Simulation summary

orthorhombic BrI [Cmcm, no. 63] (-2% biaxial strain in the (001) plane) was studied in r2SCAN+D3(BJ), where its calculated E_g (direct) equals 1.552 eV.

Within LDA, monoclinic NaHg2GaSe3S [Cm, no. 8] is found to have a calculated E_g (direct) of 0.414 eV.

orthorhombic CdP2 [Pna21, no. 33] (+2% biaxial strain in the (100) plane, other dimensions held) was studied in HSE12, where its calculated E_g (direct) equals 2.512 eV. In experiments on unstrained CdP2 (P43212), the band gap is 2.06 eV (single crystal, 300 K).

Within HSE06, tetragonal ordered Mg0.25Zn0.5Hg0.25Se [I-4, no. 82] is found to have a calculated E_g (direct) of 1.874 eV.